Calculated properties

VMnAl2 (space group #123); PBEsol; lattice constant a: 2.691 Å; lattice constant c: 7.378 Å; density: 4.968 g/cm³; mean distance to the nearest neighbour: 2.607 Å; shortest distance from Mn to its first shell of neighbours: 2.579 Å; longest distance from Mn to its first shell of neighbours: 2.691 Å
GdSH (space group #129); PBEsol; lattice constant a: 3.770 Å; lattice constant c: 6.419 Å; density: 6.928 g/cm³; mean distance to the nearest neighbour: 2.485 Å; shortest distance from S to its first shell of neighbours: 2.784 Å; longest distance from S to its first shell of neighbours: 2.883 Å
C18H12N4 (space group #2), under 0.5 GPa; r2SCAN+D3(BJ); lattice constant a: 6.303 Å; lattice constant b: 7.398 Å; lattice constant c: 7.908 Å; density: 1.376 g/cm³; mean distance to the nearest neighbour: 1.140 Å; shortest distance from C to its first shell of neighbours: 1.081 Å; vs observed: C18H12N4 (P-1): a = 6.389, b = 7.608, c = 8.311 Å (single crystal, 295 K, single-crystal X-ray diffraction, on the paper's own axes)
SrAu2SnSe4 (space group I222); r2SCAN; lattice constant a: 6.814 Å; lattice constant b: 7.924 Å; lattice constant c: 8.524 Å; density: 6.611 g/cm³; mean distance to the nearest neighbour: 2.550 Å; shortest distance from Sr to its first shell of neighbours: 3.188 Å
HfSnPt2Se8 (space group #10), +0.75% biaxial strain parallel to (001); r2SCAN+rVV10; lattice constant a: 6.438 Å; lattice constant b: 3.791 Å; lattice constant c: 11.78 Å; density: 7.618 g/cm³; mean distance to the nearest neighbour: 2.565 Å; shortest distance from Sn to its first shell of neighbours: 2.659 Å
Sn3Te4 (space group #12), under 4.5 GPa; PBEsol; lattice constant a: 15.87 Å; lattice constant b: 4.003 Å; lattice constant c: 7.042 Å; density: 7.119 g/cm³; mean distance to the nearest neighbour: 2.970 Å
Sc2InN (space group R-3m); r2SCAN; lattice constant a: 3.274 Å; lattice constant c: 22.23 Å; density: 5.279 g/cm³; mean distance to the nearest neighbour: 2.465 Å; shortest distance from In to its first shell of neighbours: 3.134 Å; longest distance from In to its first shell of neighbours: 3.274 Å
Ti5In2 (space group C2/m); r2SCAN; lattice constant a: 9.835 Å; lattice constant b: 3.902 Å; lattice constant c: 6.681 Å; density: 6.110 g/cm³; mean distance to the nearest neighbour: 2.844 Å; β of the conventional cell: 96.13 °
Ti2ZnN MAX phase; r2SCAN; lattice constant a: 3.009 Å; lattice constant c: 13.32 Å; density: 5.569 g/cm³; mean distance to the nearest neighbour: 2.255 Å; shortest distance from N to its first shell of neighbours: 2.072 Å; longest distance from N to its first shell of neighbours: 2.072 Å
HfMoN2 (space group #187); r2SCAN; lattice constant a: 3.158 Å; lattice constant c: 10.22 Å; density: 11.38 g/cm³; mean distance to the nearest neighbour: 2.192 Å; shortest distance from N to its first shell of neighbours: 2.137 Å; longest distance from N to its first shell of neighbours: 2.334 Å
ordered BaTe0.5Se0.5S (space group #6); rev-vdW-DF2; lattice constant a: 4.418 Å; lattice constant b: 4.378 Å; lattice constant c: 9.982 Å; density: 4.804 g/cm³; mean distance to the nearest neighbour: 2.683 Å; β of the conventional cell: 102.4 °
La7YO12 (space group #6), under 3 GPa; r2SCAN; lattice constant a: 6.203 Å; lattice constant b: 3.540 Å; lattice constant c: 13.72 Å; density: 6.904 g/cm³; mean distance to the nearest neighbour: 2.385 Å; shortest distance from Y to its first shell of neighbours: 2.311 Å